| formula | space group | case | theory | remark | result | experiment |
|---|---|---|---|---|---|---|
| orthorhombic calcium titanate | - | - | SevenNet-l3i5 (machine-learned potential) | - | volume 11.5 Å³/atom | volume = 11.18 Å³/atom (298 K, diffraction) |
| tetragonal Ba₂SnPbO₆ | I4/m, tetragonal | (100)-oriented surface, d_slab = 11.8 Å | PBEsol | - | surface energy 0.97 J/m2 | - |
| Ba2HfO4 | I4/mmm | (001) surface, 20.4 Å film | PW91 | - | ionization energy 3.75 eV | - |
| monoclinic Ti₄AuZn | C2/m, monoclinic | - | r²SCAN | - | density of states within about 0.4 eV of the Fermi level 0.636 states/eV per atom | - |
| rhombohedral CdBe₄S₃Se₂ | R3m, rhombohedral | (112̄0)-oriented surface, d_slab = 5.4 Å | r2SCAN+D4 | doubtful: it includes the strain energy of another functional's geometry | surface energy 0.55 J/m2 | - |
| trigonal Co₂Al | P3̄m1, trigonal | neutral aluminum vacancy (V_Al), 36-atom host supercell, Al-rich regime | PBEsol | - | formation energy 3.29 eV | - |
| trigonal Zr₂S₂SeTe | P3m1, trigonal | neutral selenium on the tellurium site (Se_Te), 24-atom supercell | PBEsol | - | density of states within about 0.4 eV of the Fermi level 0.450 states/eV per atom | - |
| trigonal Si₅C | P3m1, trigonal | phosphorus dopant on a carbon site (P_C), 1 of 4 replaced | PBE | - | lattice constant a 3.703 Å; lattice constant c 8.981 Å; mean distance from the doped site to its 4 nearest neighbours 2.460 Å; change in volume per atom 4.711 % | - |
| rhombohedral Hg₂STe | R3m, rhombohedral | antimony dopant on a tellurium site (Sb_Te), 1 of 7 replaced | PBE | - | density of states within about 0.4 eV of the Fermi level 0.168 states/eV per atom | - |
| rhombohedral SnSi | R3m, rhombohedral | - | PET-OMat-S (machine-learned potential) | - | formation energy 0.22 eV/atom | - |
| rhombohedral Al₂AsSb | R3m, rhombohedral | - | PBEsol | - | formation energy -0.23 eV/atom | - |
| trigonal Ga₅AlN₆ | P31m, trigonal | (101̄0)-oriented surface, d_slab = 4.8 Å | PBEsol+D3(BJ) | - | calculated smallest direct gap 1.397 eV | - |
| orthorhombic Ru₃Ni₂Si₁₀ | Immm, orthorhombic | - | PBE | - | volume 14.4 Å³/atom | - |
| Mo₂SeSTe₂ | - | 2D form | PBEsol | doubtful: the cell and its end members may not have kept one structure | energy of mixing from MoSTe and MoSeTe as such sheets -2.721 meV/atom | - |
| iron phosphorus trisulfide (FePS₃) | - | neutral iron vacancy (V_Fe) in a sheet, 30-atom supercell | HSEsol | - | ionization energy 6.26 eV | - |
| tetragonal SrCu₂As₂ | I4/mmm, tetragonal | lithium dopant on a copper site (Li_Cu), 1 of 10 replaced | LDA | - | density of states within about 0.4 eV of the Fermi level 0.341 states/eV per atom | - |
| hexagonal Fe₂SeTe | P6̄m2, hexagonal | (112̄0)-oriented surface, d_slab = 5.8 Å | PBE | - | work function 4.28 eV | - |
| monoclinic HfSnO₄ | C2/m, monoclinic | - | PBE | - | shortest distance between two atoms 2.047 Å | - |
| monoclinic Cd₃Zn₂S₂Se₃ | Cm, monoclinic | (010)-oriented surface, d_slab = 4.2 Å | PBE | - | surface energy 0.23 J/m2 | - |
| orthorhombic MoSeTe | Pmn2₁, orthorhombic | 2D form, 2-layer | rVV10 | - | cleavage energy 0.40 J/m2 | - |
| rhombohedral MoSTe | R3m, rhombohedral | 2D form, 2-layer | r2SCAN+rVV10 | doubtful | work function 6.01 eV | - |
| monoclinic Ga₂Al₃ | C2/m, monoclinic | - | PBE | - | shortest distance between two atoms 2.850 Å | - |
| trigonal Ga₅AlP₃Sb₃ | P3m1, trigonal | germanium dopant on a gallium site (Ge_Ga) (site 3 of 5), with 20% germanium | PBE | - | lattice constant a 4.186 Å; lattice constant c 20.16 Å; mean distance from the doped site to its 4 nearest neighbours 2.534 Å; change in volume per atom 1.318 % | - |
| tetragonal Mg₆CdFeO₈ | P4/mmm, tetragonal | - | PBE | - | largest spin moment on one atom 3.547 μB | - |
| Sc2InN3 | P21/m | - | PBEsol | - | lattice constant a 5.527 Å; lattice constant b 3.222 Å; lattice constant c 7.855 Å | - |
| rhombohedral InGaO₃ | R32, rhombohedral | hydrogen dopant on an oxygen site (H_O) (2-fold site), with 4.17% hydrogen | PBE+D3 | - | calculated widest gap near the Fermi level 1.733 eV; calculated gap between filled and empty levels 0.000 eV | undoped InGaO3 (β-Ga2O3 type, C2/m): band gap = 3.3 eV (approximate) |
| B₂CS | - | 2D form | PBEsol | - | hole mass (harmonic mean over directions) 0.418 m_e; highest zone-centre vibration of the computed cell 1018 cm⁻¹ | - |
| CdZnAsI | R3m | - | PET-MAD-S 1.6 (machine-learned potential) | - | bulk modulus 29 GPa | - |
| orthorhombic Ni₂InSb | Pmn2₁, orthorhombic | - | MACE-MPA-0 (machine-learned potential) | - | lowest optical phonon at the zone centre (negative if imaginary) 80.32 cm⁻¹ | - |
| cubic Ti₂MoAl | Fm3̄m, cubic | - | PET-OMAD-S (machine-learned potential) | - | formation energy -0.30 eV/atom | - |
| PbSiCTe | R3m | sheet, 1 layer | LDA | - | calculated smallest direct gap 0.786 eV | - |
| monoclinic In₂Sc₃GaN₆ | Cm, monoclinic | - | PBEsol | - | mean electron effective mass 0.33 m_e | - |